| formula | space group | functional | rigidity modulus [GPa] | Young modulus [GPa] | lab value |
|---|---|---|---|---|---|
| Hf<sub>10</sub>Ga<sub>3</sub>Sb<sub>3</sub> | Fmm2, No. 42 | DFT-r2SCAN | 64 | 164 | - |
| W | Pm-3n | DFT-r2SCAN | 144 | 375 | W (Im-3m): shear modulus 160.2 GPa (295 K, Voigt-Reuss-Hill average of ultrasonic elastic constants), Young's modulus 411 GPa (fiber) |
| ordered Mg<sub>0.2</sub>Zn<sub>0.8</sub>O | I4/m, No. 87 | r²SCAN+rVV10 | 87 | 226 | - |
| CaYO(BO<sub>3</sub>) | Pnma, No. 62 | r²SCAN+rVV10 | 50 | 130 | - |
| TiSnSe<sub>3</sub> | Pnma, No. 62 | r²SCAN+rVV10 | 18 | 45 | - |
| CaYb<sub>2</sub>O<sub>4</sub> | Pnma, No. 62 | DFT-r2SCAN | 71 | 178 | - |
| Li3TaO4 | P2/c | DFT-r2SCAN | 64 | 158 | - |
| Ga<sub>3</sub>AsTeSe<sub>2</sub> | Cm, No. 8 | r²SCAN+rVV10 | 28 | 69 | - |
| Cu<sub>7</sub>RuV<sub>8</sub>O<sub>32</sub> | P1, No. 1 | r²SCAN+U+rVV10 | 47 | 121 | - |
| Zr<sub>2</sub>TiRh<sub>3</sub> | Immm, No. 71 | DFT-r2SCAN | 64 | 171 | - |
| ZnAl10O16 | R3m | r²SCAN+rVV10 | 115 | 293 | - |
| HfZr2O | C2/c | DFT-r2SCAN | 71 | 184 | - |